Q: What does r²SCAN+rVV10 give for Na_V in t-lanthanum orthovanadate (1 in 6) (remark: doubtful)?
A: The theoretical widest gap near the Fermi level is 1.833 eV.
Experiment gives undoped LaVO4 (monoclinic monazite, P21/c) a band gap of 3.5 eV (powder).

Q: What does PET-OMat-S (machine-learned potential) give for Ni2Co3Ru3 (Pmm2)?
A: The volume is 12.0 Å³ per atom.

Task: estimate the PET-MAD-S 1.6+D3(BJ) (machine-learned potential) result for Ba4SiCl4 (C2/m).
Answer: energy of formation -2.14 eV per atom

Task: estimate the DFT (PBEsol) result for As_Bi (site 1 of 2) in Bi2Sr2O7 (Imma) (1 in 8).
Answer: theoretical widest gap near the Fermi level 0.281 eV and theoretical gap between filled and empty levels 0.281 eV